Q: What does r²SCAN give for TlSe-type In0.5Ga0.5Te (external pressure of 4 GPa)?
A: The computed E_g is 0.0 eV.

Task: estimate the r²SCAN result for Ba2Al3GaTe8 [P-42m].
Answer: computed E_g 1.7 eV

Task: estimate the PBEsol+DMFT result for Mo6IrPt [Pm-3].
Answer: computed E_g 0.0 eV

Q: What does r2SCAN0 give for γ-CsPbI3?
A: The computed E_g is 4.1 eV.

Task: estimate the OFR2 result for LuIrSi3 [I4mm].
Answer: computed E_g 0.0 eV

Q: What does DD-r2SCANH give for TiO2-II [Pbcn]?
A: The computed E_g is 4.4 eV.
As measured, TiO2 (Pbcn) has a band gap of 3.18 eV (powder, nanostructure, valence-loss EELS and UV-VIS diffuse reflectance).

Task: estimate the HSE result for ZrTaSi2 [P2_1/m].
Answer: computed E_g 0.0 eV

Q: What does GGA-PBEsol give for CsKRbBiF6 [R3]?
A: The computed E_g is 4.9 eV.

Q: What does r²SCAN give for ScTlGeBr6 [P312]?
A: The computed E_g is 2.8 eV.

Q: What does GW (G0W0@HSE06) give for CaMg2PAs [P3m1]?
A: The computed E_g is 2.5 eV.

Q: What does DFT-LDA give for rock-salt SnTe ([001] axis strained by -2.25%, remaining dimensions unchanged)?
A: The computed E_g is 0.0 eV.
In the lab, unstrained SnTe (rock salt, Fm-3m) shows a band gap of 0.18 eV.

Q: What does HSE give for MgMnC2O6 [R-3] (biaxially strained by -1.5% in the (10-10) plane, cell otherwise fixed)?
A: The computed E_g is 5.4 eV.

Q: What does r²SCAN give for W2Mo2Si7Ge [I4mm] (external pressure of 4.5 GPa)?
A: The computed E_g is 0.0 eV.

Task: estimate the HSEsol result for HfSnO4 [I4_1/amd].
Answer: computed E_g 4.1 eV

Q: What does GGA-PBEsol give for MgCr2SnO6 [R3]?
A: The computed E_g is 1.3 eV.

Q: What does r2SCAN+SOC give for Zr3N2 [R-3m] (-1.2% axial strain in the [1-100] direction)?
A: The computed E_g is 0.0 eV.